Ba3P6O6N8 (space group P-3); a calculation of effective masses (r2SCAN on HSE06's structure, without spin-orbit coupling) (remark: or more); maximum eigenvalue of the hole effective-mass tensor 50 m0
LiSrP (space group P63/mmc); r²SCAN; ρ_calc 3.13 g/cm^3; energy relative to the most stable decomposition products -68 meV per atom; cohesive energy (E_coh) 3.41 eV per atom
La3ScO (space group Pm-3m); Meep, on r2SCAN+rVV10; wire-grid polarisation extinction ratio for 193 nm light 8.9 dB; transmission of the wire grid at 193 nm 22 %
lanthanum copper oxytelluride (space group P4/nmm); DD-r2SCANH with spin-orbit coupling; calculated E_gap 2.1 eV; vs experiment: band gap 2.4 eV (powder, optical measurement)
Cu3VTe3Se (space group R3m); r²SCAN; ρ_calc 5.90 g/cm^3; energy relative to the most stable decomposition products 2 meV per atom; cohesive energy (E_coh) 3.58 eV per atom
CaSn2O3 (space group Pnma); Boltzmann equation in r2SCAN+rVV10; relative coherence contribution to the lattice thermal conductivity at room temperature (BTE, r2SCAN) 3.10 %; mean phonon Γ/ω (r2SCAN, 300 K) 2.2 %
ZrNb2C2 (space group R-3m); r²SCAN; r2SCAN electron-phonon resistivity at room temperature in the lowest-resistivity direction 16.98 micro-ohm cm; r2SCAN electrical resistivity anisotropy ratio (max/min) 1.24; electrical resistivity due to phonon scattering at 77 K, calculated with Ziman's formula and the r2SCAN functional 1.54 micro-ohm cm; r2SCAN phonon-limited TCR at room temperature 0.459 % per K; electron transport lifetime τ_tr at room temperature (Drude model, r2SCAN) 20.2 fs; unscreened plasma frequency ω_p from the r²SCAN functional 3.65 eV
Y2HgO4 (space group C2/m); HSE06; calculated E_gap 3.7 eV
ZnMnCr4S8 (space group F-43m); r²SCAN; compression modulus 91 GPa
Ti5O (space group C2/c); anisotropic Eliashberg theory in r2SCAN; anisotropic Eliashberg Tc with the r2SCAN functional (incl. SOC correction, if any) 1.0 K
K2NaAs (space group P63/mmc); r²SCAN; net spin moment 0.0 Bohr magnetons per atom
Tc2MnGe (space group Fm-3m); r²SCAN; maximum local magnetic moment 2.72 μ_B; magnetic polarization J 0.00 T; absolute spin polarisation at the Fermi level 0.00 %; min(E_non-FM) − E_FM -34 meV per magnetic atom
NaSrAs(10-10) surface (space group P-62m); r²SCAN; specific surface energy 0.8 J m⁻²
SrCuN (space group Pnma); r2SCAN+rVV10; cell volume per atom 18 Å³/atom; vs experiment: volume 17.92 Å³/atom (diffraction)
CuZn3InS5 (space group P1); phonons at Γ and the response to a field (r2SCAN); static relative permittivity supplied to AMSET 9.2; effective POP energy 39 meV
Tm2TeO6 (space group P42/mnm); r²SCAN; compression modulus 180 GPa